Calculations on AsMn<sub>2</sub>Te (space group P-6m2) with r²SCAN yield a shear modulus of elasticity of 22 GPa and a Young modulus of 59 GPa.

Calculations on N<sub>2</sub>O<sub>3</sub>Si<sub>3</sub> (010) (space group Cmc2<sub>1</sub>) with r²SCAN yield an ionization energy of 7.3 eV.

Calculations on L21 InMnNi<sub>2</sub> with r²SCAN yield a formation energy per atom of -0.2 eV/atom. Experiment gives InMnNi2 (Fm-3m) a formation enthalpy of -98 kJ/mol, or -0.254 eV per atom (give or take 0.021, by direct reaction calorimetry).

With r²SCAN+rVV10, we obtain for SnGe4Si11 (space group F-43m) a volume of 21 Å³ per atom.

Calculations on BaCdMg<sub>3</sub>Te<sub>5</sub> (space group P2<sub>1</sub>3) with r²SCAN+rVV10 yield a shear modulus of elasticity of 12 GPa and a Young modulus of 33 GPa.

With r²SCAN, we obtain for ClF<sub>2</sub>Sb (space group Ama2) a formation energy per atom of -2.0 eV/atom.

With r²SCAN, we obtain for RbErO2 (space group R-3m) a formation energy per atom of -3.0 eV/atom.

Calculations on kesterite Ag<sub>2</sub>S<sub>4</sub>SiZn with r²SCAN yield a computed band-gap energy of 2.1 eV. In experiments on Ag2S4SiZn (Pc), the optical gap is 3.28 eV (at an unstated temperature, by diffuse reflectance spectroscopy).

With r²SCAN+rVV10, we obtain for ordered Ga<sub>0.4</sub>Al<sub>0.6</sub>Sb (space group Imm2) a donor level depth E<sub>C</sub> − E<sub>D</sub> (hydrogenic model) of 14.4 meV, a donor Bohr radius of 38.0 angstrom and a static dielectric constant for point-charge screening of 13.0.

With r²SCAN, we obtain for ordered Mg<sub>0.3</sub>Zn<sub>0.7</sub>F<sub>2</sub> (space group Cmmm) a crystal density of 4.45 g cm⁻³, an energy relative to competing phases of 1 meV/atom and an E<sub>coh</sub> of 4.06 eV/atom.

Calculations on K<sub>2</sub>LiNa<sub>12</sub> (space group P4<sub>2</sub>/mnm) with r²SCAN yield a computed band-gap energy of 0.0 eV.

With r²SCAN, we obtain for PrIrH6 (space group R-3m) a compression modulus of 78 GPa.

Calculations on GaSe<sub>2</sub> (-122) (space group P-1) with r²SCAN+rVV10 yield a surface formation energy of 0.3 J/m².

Calculations on HfOs<sub>8</sub>Sc<sub>3</sub> (space group P3m1) with r²SCAN yield a net spin moment of 0.0 μB/atom.

With r²SCAN, we obtain for V<sub>Ca</sub><sup>×</sup> in Ba<sub>4</sub>CaGa<sub>2</sub>Sb (space group I4/mcm) a total magnetic moment difference (cell with one vacancy minus perfect cell) of -1.53 Bohr magnetons.

With r²SCAN+rVV10, we obtain for Al5Si4C4N5 (space group Cmc21) a volume of 10 Å³ per atom.